{"compound": "Hf3PtSe8", "space_group": "#164", "system": "(0001) biaxial strain, ε∥ = +1.6%, ε⊥ = 0", "method": "r2SCAN+SOC", "calculated band gap [eV]": 0.53}
{"compound": "Ag2GaAlO4", "space_group": "#58", "method": "TASK", "calculated smallest direct gap [eV]": 2.088}
{"compound": "Rb2H2Se", "space_group": "#15", "method": "DFT-LDA", "shear modulus (Hill average) [GPa]": 5.91, "Young's modulus (Hill average) [GPa]": 16.11, "Poisson's ratio (Hill average)": 0.364, "longitudinal speed of sound in a polycrystal [km/s]": 2.777, "transverse speed of sound in a polycrystal [km/s]": 1.286}
{"compound": "TiNbZr4Zn6", "space_group": "#139", "method": "rev-vdW-DF2", "density of states within about 0.4 eV of the Fermi level [states/eV per atom]": 0.703}
{"compound": "Gd2La2O3N", "space_group": "#6", "method": "DFT (PBEsol)", "volume [Å³ per atom]": 15.5}
{"compound": "Zr4In3", "space_group": "#191", "method": "HSE06 hybrid DFT", "volume [Å³ per atom]": 22.1}
{"compound": "CaZrB4", "space_group": "#191", "method": "r2SCAN meta-GGA", "resistivity from phonons at 300 K (in the basal plane) [μΩ cm]": 14.87, "electron-phonon coupling constant λ": 0.364, "electrons' mean free path at 300 K [nm]": 10.90}
{"compound": "Sr2PtO4", "space_group": "#65", "method": "DFT (PBEsol)", "remark": "doubtful", "static dielectric constant": 11.0}
{"compound": "alpha-quartz germanium oxide", "space_group": "#154", "experimental value": "C11 = 68.1 GPa (single crystal, Brillouin scattering), C12 = 22 GPa (single crystal, Brillouin scattering), C13 = 32 GPa (single crystal, Brillouin scattering); GeO2 (amorphous, glass): Young's modulus = 43.3 GPa; GeO2 (amorphous, vitreous): shear modulus = 18.1 GPa (298 K)", "method": "DFT (PBEsol)", "shear modulus (Hill average) [GPa]": 25.22, "Young's modulus (Hill average) [GPa]": 62.06, "elastic constant C11 [GPa]": 57.76, "elastic constant C12 [GPa]": 21.31, "elastic constant C13 [GPa]": 24.12}
{"compound": "TaWGeSi3", "space_group": "P4mm", "system": "+1.6% biaxial strain in the (100) plane", "method": "r2SCAN+SOC", "density of states within about 0.2 eV of the Fermi level [states/eV per atom]": 0.226}
{"compound": "Zr4RhCu", "space_group": "Cmmm", "method": "r2SCAN meta-GGA", "calculated band gap [eV]": 0.00}
{"compound": "In3Ga2AlSb6", "space_group": "Pmm2", "method": "r2SCAN+D3(BJ)-ATM", "electron effective mass [electron masses]": 0.03}
{"compound": "PtAg3", "space_group": "#221", "system": "+2% uniaxial strain parallel to [111]", "method": "r2SCAN meta-GGA", "volume [Å³ per atom]": 16.8}
{"compound": "Ge3Si2C", "space_group": "#156", "system": "(10-10) in-plane biaxial strain of -1%", "method": "HISS", "volume [Å³ per atom]": 17.5}
{"compound": "Rh2Ni2Mg3In", "space_group": "#69", "system": "(100) in-plane biaxial strain of +1.5%", "method": "r2SCAN+rVV10", "density of states within about 0.2 eV of the Fermi level [states/eV per atom]": 0.226, "energy relative to the unstrained cell [meV/atom]": 3.865, "mean in-plane stress, positive in tension [GPa]": 2.880}
{"compound": "MgLu3N", "space_group": "#221", "method": "r2SCAN meta-GGA", "Poisson's ratio (Hill average)": 0.239, "longitudinal speed of sound in a polycrystal [km/s]": 4.274, "transverse speed of sound in a polycrystal [km/s]": 2.502, "elastic Debye temperature [K]": 298.2}